First-principles data

Q: What does HSE06 give for a (100)-oriented surface of orthorhombic Co2LaAsN (space group Cmcm) (3.7 Å thick film)?
A: The magnetization M is 0.86 μ_B/atom.

Q: What does r²SCAN give for a Bi-on-Si substitution in hexagonal Fe2Mn3Si3 (space group P63/mcm) (16.7% Bi-doped)?
A: The unit-cell parameter a is 7.174 Å, the cell parameter along the c axis is 4.777 Å, the average bond length at the dopant site (11 nearest neighbors) is 2.769 Å and the ΔV/V (per-atom volumes) is 10.37 %.

Task: estimate the HSE06 result for a (100)-oriented surface of tetragonal GaCoFe (space group I4mm) (4.3 Å thick film) (remark: doubtful).
Answer: WF 3.72 eV

Task: estimate the HSE06 result for the (110) surface of MnRhTe (space group F-43m) (8.6 Å film).
Answer: WF 4.57 eV

Task: estimate the PBEsol result for a neutral missing La atom (10-fold site) in tetragonal La8Ge5Bi (space group I-4) (simulation box of 28 atoms) (remark: doubtful: the average over energy may be far from the value at the Fermi level itself, and can even change the other way).
Answer: electronic DOS in a window of about ±0.4 eV centered on the Fermi energy 0.656 states/eV per atom

Task: estimate the r2SCAN+rVV10 result for a (10-10)-oriented surface of hexagonal Al3PdMg3Ge2 (space group P-62m) (11.7 Å thick film) (remark: doubtful: it includes the strain energy of another functional's geometry).
Answer: surface energy σ 1.08 J/m^2

Q: What does r²SCAN give for a (10-11)-oriented surface of hexagonal Cr6ZrGe6 (space group P6/mmm) (11.5 Å thick film)?
A: The surface energy σ is 1.80 J/m^2.

Q: What does N12 give for rhombohedral CuBa2O2F (space group R-3m)?
A: The computed max. energy gap near EF is 2.462 eV and the computed ε(lowest unoccupied) − ε(highest occupied) is 2.462 eV.

Task: estimate the r2SCAN-L result for a N-on-C substitution (site 1 of 3) in rhombohedral V2Nb2C3 (space group R3m) (1 out of 12).
Answer: electronic DOS in a window of about ±0.4 eV centered on the Fermi energy 0.569 states/eV per atom

Task: estimate the r²SCAN result for a neutral missing Ge atom in orthorhombic Al5Ge (space group Cmmm) (36-atom host supercell, Ge-rich regime).
Answer: ΔEf 0.17 eV

Q: What does r²SCAN give for a Zr-on-Nb substitution in orthorhombic MoW4Nb2Ta (space group Pmmm) (1 out of 8)?
A: The electronic DOS in a window of about ±0.4 eV centered on the Fermi energy is 0.560 states/eV per atom.

Q: What does WC give for a Ba-on-Sr substitution in tetragonal strontium titanium oxide (space group I4/mcm) (1 out of 8) (remark: doubtful: it includes the strain energy of another functional's geometry)?
A: The ΔE_sub is 0.26 eV.

Task: estimate the HISS result for a (010)-oriented surface of triclinic Pb7S5Se2 (space group P-1) (8.5 Å thick film).
Answer: computed band gap Eg 1.21 eV

Task: estimate the PBE0 result for a neutral missing P atom in orthorhombic Rb2AsP2 (space group Fmmm) (simulation box of 30 atoms).
Answer: computed max. energy gap near EF 1.268 eV, computed ε(lowest unoccupied) − ε(highest occupied) 1.268 eV, total spin moment per cell 1 μ_B and largest on-site spin moment 0.166 μ_B

Q: What does r2SCAN+SOC give for Sc4PdGa3 (space group P4/mmm)?
A: The computed band gap Eg is 0.00 eV.

Task: estimate the HSEsol result for a (110)-oriented surface of monoclinic Ni3Te2Se4 (space group C2/m) (7.2 Å thick film).
Answer: WF 5.48 eV

Task: estimate the HSE06 result for a (100)-oriented surface of tetragonal Ni4Co4Mn (space group I4/mmm) (14.8 Å thick film).
Answer: computed band gap Eg 0.00 eV

Q: What does r2SCAN+rVV10 give for orthorhombic TaZr2Ge6 (space group C222)?
A: The V/N is 17.2 Å3/atom.

Q: What does AM05 give for a neutral K interstitial in monoclinic PbLi2K2O4 (space group C2/m) (simulation box of 27 atoms) (remark: doubtful)?
A: The computed max. energy gap near EF is 1.481 eV.

Q: What does r2SCAN+SOC give for the (110) surface of La2RuPd (space group Fm-3m) (10.1 Å film) (remark: doubtful: it includes the strain energy of another functional's geometry)?
A: The surface energy σ is 0.78 J/m^2.

Task: estimate the rev-vdW-DF2 result for a (110)-oriented surface of tetragonal Ga2AuSc3 (space group P4/mmm) (4.8 Å thick film) (remark: doubtful).
Answer: electronic DOS in a window of about ±0.2 eV centered on the Fermi energy 1.238 states/eV per atom

Q: What does HSE06 give for tetragonal ordered Sc0.2Al0.8N (space group I-4m2)?
A: The computed max. energy gap near EF is 3.812 eV and the computed ε(lowest unoccupied) − ε(highest occupied) is 3.812 eV.
In experiments on Sc0.2Al0.8N (alloy, P63mc), the band gap is 5.0 eV (film, absorption edge from spectroscopic ellipsometry).

Task: estimate the PET-MAD-S 1.6 (machine-learned potential) result for a neutral Pd-on-La antisite (18-fold site) in LaPdNi3B (space group P6/mmm) (36-atom cell, from the pure elements).
Answer: ΔEf 1.64 eV

Task: estimate the PBEsol result for a Se-on-O substitution (site 1 of 3) in monoclinic lanthanum metaborate (space group C2/c) (1 out of 36).
Answer: ΔE_sub 5.70 eV